Computed values

Cs₃Au₂I [Immm], on the lattice of Cs3Au2Br by DD-r2SCANH → calculated lowest direct bandgap 4.324 eV
Rb₂ZnCdOSe₂ [Cm] by mBEEF → effective mass of electrons 0.26 m₀
CdIn₂GeSb₂As₂ [Fmm2] by PET-OMat-S+D3(BJ) (machine-learned potential) → average volume per atom 30.0 Å³/atom
Sr2NBr [R-3m] by HSE06@PBE → calculated band-gap energy 3.06 eV
beta-BaZrF₆ by DFT-r2SCAN → calculated lowest direct bandgap 7.235 eV
HfZrTi₂N₂ [Pm] by r2SCAN+SOC → average volume per atom 14.0 Å³/atom
NbNi₂ [Fd3̄m] by vdW-DF → average volume per atom 13.5 Å³/atom
NiPtH₆ [R3̄] by DFT-PBEsol → average volume per atom 7.0 Å³/atom
Sn₆SiGe₅ [Cm] by DFT-r2SCAN → E_f 0.04 eV/atom
NiPtPd₈Bi₂ [C2/m] by optB86b-vdW → electronic DOS in a window of about ±0.4 eV centered on the Fermi energy 0.910 states/eV per atom
NaRuF6 [R-3] by HISS (remark: doubtful: it relaxed to a cell whose proportions differ from the given one's by over 8%) → minimum optical phonon frequency ω_min at the Γ point (imaginary modes negative) 22.72 1/cm
D022 VAl₃ [I4/mmm], +0.5% biaxial strain in the (110) plane by DFT-r2SCAN (remark: without LO-TO splitting) → highest phonon wavenumber at q = 0 (without LO–TO splitting) 403 1/cm
Lu₂ZrO₅ [C2/c] by r2SCAN+rVV10 → average volume per atom 13.6 Å³/atom
wurtzite SiC by DFT-HSE06 → calculated band-gap energy 3.24 eV [measured: band gap = 3.3 eV (2H, 298 K, indirect, approximate)]
ScNb₂Pt₆Ni₃ [C2/m] by DFT (LDA) → electronic DOS in a window of about ±0.4 eV centered on the Fermi energy 0.796 states/eV per atom
W₂N [P6₃/mmc], -0.8% biaxial strain in the (0001) plane by OFR2 → electronic DOS in a window of about ±0.2 eV centered on the Fermi energy 0.582 states/eV per atom, strain energy 3.822 meV per atom, average in-plane stress (tensile positive) -6.122 GPa
CaZn₂WO₆ [R3] by DFT (LDA) (remark: doubtful: it includes the strain energy of another functional's geometry) → E_f -2.38 eV/atom
NiCuAl₂ [Fm3̄m] by DFT-HSE06 → stiffness matrix element C44 115.1 GPa, Poisson's ratio (Voigt–Reuss–Hill average) 0.299, longitudinal wave speed c_L in a polycrystal 6.376 km s⁻¹, polycrystalline shear wave velocity 3.415 km s⁻¹, Debye temperature from elastic wave velocities 490.6 K
LiNi₂P₂ [I4/mmm], +3% biaxial strain in the (001) plane by DFT-r2SCAN → average volume per atom 13.2 Å³/atom [measured: unstrained LiNi2P2 (I4/mmm): volume = 13.04 Å³/atom (diffraction)]
InGa₃PSb₃ [Pmm2] by DFT-HSE06 → average volume per atom 28.0 Å³/atom
YZr₄O₉ [P1] by DFT-r2SCAN → electronic DOS in a window of about ±0.4 eV centered on the Fermi energy 0.298 states/eV per atom
HfPtS₂Se₂ [P3̄m1] by rVV10 → average volume per atom 22.9 Å³/atom
NbAg₄ [I4/m], -2% biaxial strain in the (001) plane by DFT-r2SCAN → average volume per atom 17.0 Å³/atom
CrB-type CaSi [Cmcm] by PET-OMAD-S (machine-learned potential) (remark: without LO-TO splitting) → highest phonon wavenumber at q = 0 (without LO–TO splitting) 381 1/cm [measured: CaSi (Cmcm): highest zone-centre phonon = 355.9 cm⁻¹ (film, micro-Raman at room temperature)]
Ti₃Zn₂CuGa₆ [C2/m] by DFT-HSE06 → incompressibility 119 GPa
InNbO4 [I-4m2] by DFT-PBEsol → minimum optical phonon frequency ω_min at the Γ point (imaginary modes negative) 73.88 1/cm, direction-averaged lattice contribution to the thermal conductivity at 300 K 4.025 W/(m K), κ_L perpendicular to c at 300 K 5.313 W/(m K), c-axis lattice thermal conductivity at 300 K 1.450 W/(m K), mean phonon thermal conductivity κ_ph at 300 K, excluding phonon-isotope scattering 4.026 W/(m K)
CoNi₃Pd₂ [P2/m] by vdW-DF → calculated band-gap energy 0.00 eV
Co2FeZn [P4/mmm] by PBEsol+DMFT → largest screened d-shell local moment in the paramagnetic phase 2.445 μ_B, highest instantaneous on-site magnetic moment of the d electrons 2.678 μ_B
MoRu [Pm-3m] by DFT-PBEsol → net magnetization 0.12 Bohr magnetons per atom
CdTiSO₆ [P312] by PET-OMAD-S+D3(BJ) (machine-learned potential) → incompressibility 147 GPa
YPdAg₄ [R3m] by DFT-PBEsol → stiffness matrix element C33 179.8 GPa, stiffness matrix element C44 41.82 GPa, Poisson's ratio (Voigt–Reuss–Hill average) 0.339, longitudinal wave speed c_L in a polycrystal 4.232 km s⁻¹, polycrystalline shear wave velocity 2.090 km s⁻¹, Debye temperature from elastic wave velocities 264.9 K
RuAsTe [P2₁/c] by mTASK → calculated band-gap energy 0.36 eV